{"compound": "tin(IV) oxide", "space_group": "Fd-3m, no. 227", "method": "PET-MAD-S 1.6 (machine-learned potential)", "volume [Å³ per atom]": 28, "observed": "SnO2 (P42/mnm): volume = 11.97 Å³/atom (diffraction)"}
{"compound": "Ga2PAs", "space_group": "P3m1", "system": "P3m1 order with 33% unlike pairs", "method": "DFT-LDA", "lattice constant a [Å]": 3.887, "lattice constant c [Å]": 19.03, "density [g/cm³]": 4.908, "mean distance to the nearest neighbour [Å]": 2.361}